Experimentally, In2Te5 (C2/c) has a volume of 35.19 Å³/atom (diffraction). At the PET-OMat-S (machine-learned potential) level, In2Te5 [I4/m] shows a volume per atom of 36.9 Å³/atom.
According to DFT-PBEsol, Ba2SnTiO6 [P4/mmm, No. 123] has a volume per atom of 13.4 Å³/atom.
At the DFT-PBE level, In3P2As [Imm2, No. 44] shows a volume per atom of 27.3 Å³/atom.
In experiments on PdTe2 (P-3m1), the volume is 23.90 Å³/atom (113 K, diffraction). According to MACE-MPA-0 (machine-learned potential), palladium ditelluride (PdTe2) [Pa-3, No. 205] has a volume per atom of 25.1 Å³/atom.
According to DFT-r2SCAN, VMoN2 [P-3m1] has a volume per atom of 9.3 Å³/atom.
According to DFT (LDA), InGaSb2 [Cm] has a volume per atom of 30.8 Å³/atom.
At the MACE-MPA-0 (machine-learned potential) level, LaSc [P4/mmm, No. 123] shows a volume per atom of 30.9 Å³/atom.
At the DFT-PBE level, Ti3SnO8 [R-3] shows a volume per atom of 10.3 Å³/atom.
In the lab, CdS (F-43m) shows a volume of 24.81 Å³/atom (diffraction). At the DFT-PBEsol level, rock-salt cadmium monosulfide [Fm-3m, No. 225] shows a volume per atom of 19.8 Å³/atom.
At the rev-vdW-DF2 level, HfSnSe4 [P2/m, No. 10] shows a volume per atom of 25.9 Å³/atom.
As measured, ZrCl4 (P2/c) has a volume of 27.82 Å³/atom (diffraction). At the MACE-MPA-0+D3(BJ) (machine-learned potential) level, zirconium chloride (ZrCl4) [P2/c, No. 13] shows a volume per atom of 28.4 Å³/atom.
At the DFT-PBEsol level, Sr2Ir3O8 [R-3m, No. 166] shows a volume per atom of 13.9 Å³/atom.
According to PBE+D3(BJ), GaBNAs [P-6m2, No. 187] has a volume per atom of 15.8 Å³/atom.
At the DFT (LDA) level, Hf4C3N [Pm-3m, No. 221] shows a volume per atom of 11.8 Å³/atom.
At the bond-order (force field) level, ordered Cd0.5Zn0.5Te [R3m, No. 160] shows a volume per atom of 30.7 Å³/atom.
According to DFT-r2SCAN, ordered Mo0.5W0.5O3 [P4/mmm, No. 123] has a volume per atom of 13.6 Å³/atom.
Experimentally, CaZrO3 (Pm-3m) has a volume of 12.99 Å³/atom (diffraction). At the MACE-MPA-0+D3(BJ) (machine-learned potential) level, cubic perovskite calcium zirconium trioxide shows a volume per atom of 14.2 Å³/atom.
According to DFT-PBE, Ga2TeSSe [Cc, No. 9] has a volume per atom of 27.3 Å³/atom.
According to DFT-PBEsol, RhCo [P-6m2, No. 187] has a volume per atom of 12.3 Å³/atom.
As measured, HfGeO4 (I41/a) has a volume of 10.34 Å³/atom (diffraction). According to SevenNet-0+D3(BJ) (machine-learned potential), hafnium germanate (HfGeO4) [Cmmm, No. 65] has a volume per atom of 11.0 Å³/atom.
According to DFT-PBEsol, Li4Zn4AsP3 [P-43m, No. 215] has a volume per atom of 15.6 Å³/atom.
According to PET-MAD-S 1.6 (machine-learned potential), In2GaAl3P6 [P31m] has a volume per atom of 22.1 Å³/atom.
According to DFT-r2SCAN, ecandrewsite (zinc metatitanate) has a volume per atom of 10.3 Å³/atom.
According to DFT-PBEsol, CuAu-ordered In0.5Ga0.5P [P-4m2, No. 115] has a volume per atom of 22.6 Å³/atom.
At the PET-MAD-S 1.6 (machine-learned potential) level, Cs2SBr3I3 [R3m, No. 160] shows a volume per atom of 38.7 Å³/atom.
At the DFT (LDA) level, B2SbAs [P-4m2, No. 115] shows a volume per atom of 15.3 Å³/atom.
At the MACE-MPA-0 (machine-learned potential) level, lithium osmate (LiOsO3) [R-3c, No. 167] shows a volume per atom of 10.0 Å³/atom.
In experiments on ZnSe (F-43m), the volume is 22.76 Å³/atom (diffraction). At the PET-OMat-S+D3(BJ) (machine-learned potential) level, zinc monoselenide (ZnSe) shows a volume per atom of 22.7 Å³/atom.
At the DFT-PBE level, Ga2S2Se [Imm2, No. 44] shows a volume per atom of 24.0 Å³/atom.
According to PET-OMat-S (machine-learned potential), CsTi2CP [P4mm] has a volume per atom of 25.0 Å³/atom.
At the DFT (LDA) level, Be3FeCoZn3 [P-4m2, No. 115] shows a volume per atom of 10.2 Å³/atom.
According to DFT-PBE, Au3Cu2BiIn2Sn [P3m1, No. 156] has a volume per atom of 23.0 Å³/atom.